First-principles data

1. Na2SiTeO6 (R3, No. 146), tantalum at the tellurium position, substitution level 1/4: r²SCAN+D3(BJ) substitution energy -4.28 eV
2. ordered In0.625Ga0.375S (Cm, No. 8): PET-OMat-S+D3(BJ) (machine-learned potential) bulk modulus B 31 GPa
3. Ca2PtGe2 (C2/m), Sb substituting for Ge (4-fold site), 1 in 12: r²SCAN+SOC D(E) averaged from about 0.4 eV below to about 0.4 eV above EF 0.375 states/eV per atom
4. Sn5Ge3Si4 (Pm, No. 6), phosphorus at the tin position (site 5 of 5), substitution level 1/10: r²SCAN+rVV10+SOC D(E) averaged from about 0.4 eV below to about 0.4 eV above EF 0.171 states/eV per atom
5. Ti3Cu (P4/mmm, No. 123), neutral copper antisite on the titanium site (next to 4 Cu and 8 Ti), 32-site supercell, μ_Cu at the Cu-rich limit: r²SCAN E_f 0.42 eV
6. Bi3Sb3S4Te5 (P1, No. 1), freestanding sheet, layer count 1: HSE06+D3 calculated band gap Eg 1.31 eV
7. Ni3Cu5In4 (P-3m1, No. 164), (10-10)-oriented surface, film 11.1 angstroms in thickness: r²SCAN work function 4.45 eV
8. Zn2CdS2Se (Cmc21, No. 36): HSE strong optical absorption onset E_onset at 10 μm⁻¹ 4.252 eV, reflectivity R(λ = 589 nm) 16.86 %, refractive index at a wavelength of 589 nm 2.393, optical constant k at λ = 589 nm 0.000, refractive index at a wavelength of 193 nm 2.544, optical constant k at λ = 193 nm 1.557
9. RuPtNiAl3 (P4mm, No. 99), (110)-oriented surface, film 8.6 angstroms in thickness: HSE D(E) averaged from about 0.2 eV below to about 0.2 eV above EF 0.195 states/eV per atom
10. Nb3Ru5Co2Ag2 (Pm), neutral C interstitial, 24-atom cell: r²SCAN (remark: doubtful) D(E) averaged from about 0.4 eV below to about 0.4 eV above EF 0.656 states/eV per atom, spin polarisation in the vicinity of the Fermi level -7.83 %, net magnetic moment of the simulation cell (spin only) 2.778 μB, largest local magnetic moment (spin contribution) 1.627 μB
11. La4RuCu3 (Pmm2, No. 25), gold at the copper position (next to 7 La and 2 Ru), substitution level 1/12: vdW-DF3-opt1 (remark: doubtful: it includes the strain energy of another functional's geometry) substitution energy -1.24 eV
12. Ta5W (Cmmm, No. 65), neutral tungsten vacancy, cell size N_atoms = 24: r²SCAN average outward breathing displacement of the defect's nearest neighbours -0.100 Å, maximum host-atom displacement Δr_max 0.134 Å
13. ordered Sr0.8Ca0.2O (I4/m, No. 87), copper at the calcium position, substitution level 1/4: SevenNet-0 (machine-learned potential) substitution energy 5.61 eV
14. In2Sb4Se4Te5, Ti substituting for Sb (site 2 of 4) in a sheet, 1 in 8: r²SCAN unit-cell parameter a 4.115 Å, unit-cell parameter b 11.08 Å, thickness between the outermost atoms 7.269 Å, average bond length at the dopant site (6 nearest neighbors) 2.660 Å, per-atom area change ΔA/A0 -1.643 %
15. MgHg2ZnS4 (R3m, No. 160), gold at the zinc position, substitution level 1/4: GGA-PBEsol substitution energy 2.33 eV
16. CoNi2B (Cmcm, No. 63), (110)-oriented surface, film 10.3 angstroms in thickness: GGA-PBEsol net magnetization 0.39 μ_B/atom
17. Cu3AsS4 (P-43m, No. 215), cobalt at the arsenic position, substitution level 1/4: DFT-LDA D(E) averaged from about 0.4 eV below to about 0.4 eV above EF 0.485 states/eV per atom
18. PbCo2F6 (P-31m, No. 162), neutral fluorine vacancy, 27 atoms per supercell, pure elements as reference: GGA-PBEsol E_f 3.83 eV
19. Ag3Au3Sn4Sb4 (P-1, No. 2): r²SCAN average volume per atom 24.5 A^3/atom
20. CrSb3S8 (R-3m): r²SCAN+rVV10 ΔEf -0.46 eV/atom
21. Sb8Te3 (C2/m, No. 12), neutral nitrogen interstitial defect, cell size N_atoms = 33: TM D(E) averaged from about 0.4 eV below to about 0.4 eV above EF 0.241 states/eV per atom
22. BaVS3 (Cmc21), (010) surface, 5.7 Å film: HSE (remark: doubtful) calculated band gap Eg 0.83 eV
23. Nb8Pb (I4/mmm, No. 139): SevenNet-0 (machine-learned potential) ΔEf 0.07 eV/atom
24. TlGeSbBr6 (P312, No. 149), (11-20)-oriented surface, film 10.7 angstroms in thickness: GGA-PBEsol ionization potential (IP) 6.10 eV
25. ZnTa2O6 (C2, No. 5): GGA-PBEsol ε∞ (isotropic average) 4.577, strong optical absorption onset E_onset at 10 μm⁻¹ 4.423 eV, reflectivity R(λ = 589 nm) 15.73 %, refractive index at a wavelength of 589 nm 2.315, optical constant k at λ = 589 nm 0.000, refractive index at a wavelength of 193 nm 1.981
26. CaSnO3 (R-3): HSE calculated width of the largest electronic gap close to EF 4.795 eV, calculated gap between the highest occupied and lowest unoccupied levels 4.795 eV; vs experimental value: band gap = 4.4 eV (powder, optical absorption)
27. CaLa2Ir (R-3m), (11-20) surface, 6.2 Å film: GGA-PBEsol specific surface energy 0.85 J/m^2
28. Cd2Zn2STe3 (Amm2, No. 38): r²SCAN calculated width of the largest electronic gap close to EF 0.755 eV, calculated gap between the highest occupied and lowest unoccupied levels 0.755 eV
29. AgHS (Ama2, No. 40), (110)-oriented surface, film 4.3 angstroms in thickness: HSE CBM depth below vacuum 2.25 eV
30. ordered Rb0.5Li0.5Cl (P4/nmm, No. 129): HSE12s calculated band gap Eg 6.21 eV
31. wolframite-type MgWO4, arsenic at the oxygen position (next to 1 W), substitution level 1/16: DFT-LDA net magnetic moment of the simulation cell (spin only) 0.999 μB, largest local magnetic moment (spin contribution) 0.558 μB
32. Ni6Pd2Sn3Sb (Pmm2): vdW-DF2 ΔEf -0.06 eV/atom